Computed values

Task: estimate the PET-OMAD-S (machine-learned potential) result for Ta2NbAsB2 [No. 38].
Answer: lowest zone-center optical phonon frequency (negative if imaginary) 65.67 cm⁻¹

Q: What does r²SCAN give for Cu6SnWSe4S4 [Imm2]?
A: The average electron effective mass is 0.15 m_e.

Task: estimate the SevenNet-0 (machine-learned potential) result for Hf8Ga2SiGe [No. 89].
Answer: bulk modulus B 124 GPa

Q: What does r²SCAN give for wolframite-type GaTaO4 (+1% uniaxial deformation along [100])?
A: The a-axis length is 4.640 Å, the b is 5.552 Å, the cell parameter along the c axis is 4.950 Å, the theoretical density is 8.194 g/cm^3, the mean NN distance is 1.928 Å and the minimum first-shell distance around Ga is 1.955 Å.
In the lab, GaTaO4 (P2/c) shows a = 4.594, b = 5.572, c = 4.968 Å (powder XRD, on the paper's own axes).

Task: estimate the rVV10 result for Ge2Se [Cmcm] (at 2 GPa).
Answer: lowest zone-center optical phonon frequency (negative if imaginary) 45.11 cm⁻¹

Task: estimate the GGA-PBEsol result for NdInOSe2 [No. 129] (at 4.5 GPa).
Answer: a-axis length 3.929 Å, cell parameter along the c axis 12.81 Å, theoretical density 7.273 g/cm^3, mean NN distance 2.468 Å, minimum first-shell distance around O 2.290 Å and maximum first-shell O–neighbour separation r_max 2.290 Å

Task: estimate the vdW-DF-C09 result for Ge8SiC [Imm2].
Answer: density of states within about 0.2 eV of the Fermi energy 0.101 states/eV per atom

Task: estimate the HISS result for MoCrB2 (molybdenum chromium boride) [No. 38].
Answer: calculated band-gap energy 0.00 eV

Task: estimate the r²SCAN result for the Nb-Mn-Pd compound Nb3Mn2Pd [No. 123].
Answer: V/N 15.0 Å³/atom

Q: What does r²SCAN give for BaCuSi2P3 [No. 11]?
A: The calculated band-gap energy is 0.77 eV.

Task: estimate the HSE result for In3GaAs3Sb [No. 6] (-1.5% uniaxial deformation along [001]) (remark: doubtful: the k-mesh, or the interpolation on it, may be too coarse).
Answer: elastic strain energy 0.713 meV atom⁻¹ and uniaxial stress σ (positive in tension) -0.904 GPa

Task: estimate the GGA-PBEsol result for BaPbZnO2Br2 [No. 8].
Answer: lowest zone-center optical phonon frequency (negative if imaginary) 54.48 cm⁻¹, orientationally averaged electronic relative permittivity ε_r,∞ 4.814 and orientationally averaged refractive index in the long-wavelength limit 2.194

Task: estimate the r2SCAN+D4 result for MgHg2Zn3Te6 (magnesium mercury zinc telluride) [No. 156].
Answer: calculated band-gap energy 0.72 eV

Q: What does HSE give for VSe [P63/mmc] (remark: not the ground state)?
A: The V/N is 19.4 Å³/atom.
When it is measured, the volume is 16.59 Å³/atom (diffraction).

Task: estimate the PET-OMat-S (machine-learned potential) result for Sr4AsP11 [No. 1] (constrained to the Ba4AsP11 lattice) (remark: without LO-TO splitting).
Answer: ω_max(Γ) 427 cm⁻¹

Q: What does BLYP give for YLuV2Se8 (yttrium lutetium vanadium selenide) [No. 82]?
A: The V/N is 26.7 Å³/atom.

Q: What does r²SCAN give for the Ta-W-Li compound Ta3W3Li4 [No. 38]?
A: The V/N is 16.8 Å³/atom.

Task: estimate the PET-OMat-S+D3(BJ) (machine-learned potential) result for GaS (gallium sulfide) [No. 166].
Answer: V/N 21.5 Å³/atom
Experiment gives GaS (P63/mmc) a volume of 21.57 Å³/atom (diffraction).

Q: What does vdW-DF give for Mg3Sr [Fm-3m]?
A: The density of states within about 0.2 eV of the Fermi energy is 0.679 states/eV per atom and the mean Fermi speed is 5.491 10⁵ m/s.

Task: estimate the PBE0 result for Al5P3As2 [No. 119].
Answer: calculated band-gap energy 2.80 eV

Q: What does PBEsol+DMFT give for Ba2CaRuO6 (barium calcium ruthenium oxide) [No. 87] (remark: not the ground state)?
A: The max. long-lived d moment (PM state) is 1.376 μB, the max. d-shell μ_inst is 2.071 μB and the quasiparticle mass enhancement is 2.143.

Task: estimate the GAM result for HfSnS2Se2 [No. 8] (-3% uniaxial deformation along [001]).
Answer: calculated band-gap energy 0.00 eV

Task: estimate the SG4 result for Hg2Cd2Se3Te [No. 6] (remark: without LO-TO splitting).
Answer: ω_max(Γ) 187 cm⁻¹

Q: What does PET-OMAD-S (machine-learned potential) give for Be2SnSiP4 [I-4]?
A: The Hill shear modulus is 52.36 GPa, the isotropic Young's modulus in the Voigt–Reuss–Hill (VRH) scheme is 129.9 GPa, the c11 is 134.4 GPa, the c12 is 57.23 GPa, the c13 is 58.33 GPa and the c33 is 132.8 GPa.